DFT results

InGa4Sb5 in R3m, No. 160, start: HSE06
functional: GW (G0W0@HSE06)
calculated band gap: 0.48 eV

InAlN2 in Pna2_1, No. 33
functional: DD-r²SCANH with spin-orbit coupling
calculated band gap: 3.26 eV
observed: Al0.5In0.5N (alloy, wurtzite, P63mc): optical gap = 2.56 eV (film, sputtered on sapphire, degenerate n-type 10^20-10^21 cm-3, Burstein-Moss shifted)

Y5Ge4 in Cmce, No. 64
functional: r2SCAN
calculated band gap: 0.00 eV

wurtzite AlN in P6_3mc, No. 186
functional: HSE06
calculated band gap: 5.60 eV
observed: band gap = 6.02 eV

AgIn2AsSe2 in Cc, No. 9
functional: r2SCAN
calculated band gap: 0.22 eV

β-TaON in P2_1/c, No. 14
functional: HSE06
calculated band gap: 3.15 eV
observed: band gap = 2.37 eV (powder, optical)

RhPdB in Fdd2, No. 43
functional: r²SCAN+rVV10
calculated band gap: 0.00 eV

Bi3SbS6 in Pmc2_1, No. 26
functional: HSE06 with spin-orbit coupling
calculated band gap: 1.40 eV

Zr2N2Se in P63/mmc
functional: DD-r²SCANH with spin-orbit coupling
calculated band gap: 1.23 eV

Sc3VO6 in Ibca, No. 73
functional: r²SCAN+U
calculated band gap: 1.66 eV

Al32O in P-43m, no spin
functional: r2SCAN
calculated band gap: 0.00 eV

La2MgIrO6 in P21/c
functional: PBEsol
remark: without spin-orbit coupling
calculated band gap: 0.00 eV